Simulation summary

crystal & space group & case & method & result & experiment \\
\hline
Ag3Co3Sn2 & Pm, #6 & - & PBEsol & average DOS within approximately ±0.2 eV of the Fermi level 0.998 states/eV per atom; spin polarization near the Fermi level -57.09 %; maximum site-projected spin moment 1.331 μB & - \\
CaZrNP & R3m & - & PET-OMAD-S (machine-learned potential) & elastic constant C44 89.53 GPa; ν_VRH 0.258; longitudinal sound velocity v_l (polycrystalline) 6.799 km/s; polycrystalline transverse sound velocity 3.882 km/s; Debye temperature derived from elastic moduli 505.7 K & - \\
SnO (tin monoxide) & Pmn2_1, #31 & (010) biaxial strain, ε = -1% & r2SCAN+rVV10 & V/N 18.7 Å³/atom & unstrained SnO (P4/nmm): volume = 17.48 Å³/atom (diffraction) \\
TaMo3S8 & P-6m2, #187 & (0001) biaxial strain, ε = +3% & vdW-DF-cx & average DOS within approximately ±0.4 eV of the Fermi level 0.183 states/eV per atom; total energy per atom referenced to zero strain 26.46 meV/atom; half-trace of the in-plane stress tensor (compression negative) 7.494 GPa & - \\